Calculated properties

| crystal | space group | case | method | result | measured |
|---|---|---|---|---|---|
| VPtGe | P21/m | - | r2SCAN | lattice constant a 4.002 Å; lattice constant b 3.421 Å; lattice constant c 6.445 Å; density 12.18 g/cm³; mean distance to the nearest neighbour 2.547 Å; β of the conventional cell 100.0 ° | - |
| NbAs | I41md | -2% (110) biaxial strain | LDA | calculated band gap 0.0 eV | unstrained NbAs (I41md): band gap = 0 eV (a metal, no gap) |
| Sr2SiF8 | C2/m | +1% axial strain in the [001] direction | HSE06 | longest distance from Si to its first shell of neighbours 1.720 Å; mean transverse strain -0.236 % | - |
| Ca2HgO3 | R-3m | - | PBEsol | formation energy -2.2 eV/atom | - |
| ordered InP0.8Sb0.2 | I-4 | - | PET-MAD-S 1.6 (machine-learned potential) | volume 27 Å³/atom | - |
| AlB2N3 | Imm2 | +1% biaxial strain in the (010) plane | HSE06 | calculated band gap 4.6 eV | - |
| Gd2La2ON3 | Pm | - | r2SCAN | density of states within about 0.2 eV of the Fermi level 0.191 states/eV per atom; spin polarisation near the Fermi level -0.01 %; largest spin moment on one atom 6.983 μB | - |
| Ta2VSi2Ge | Cmmm | - | N12 | volume 15 Å³/atom | - |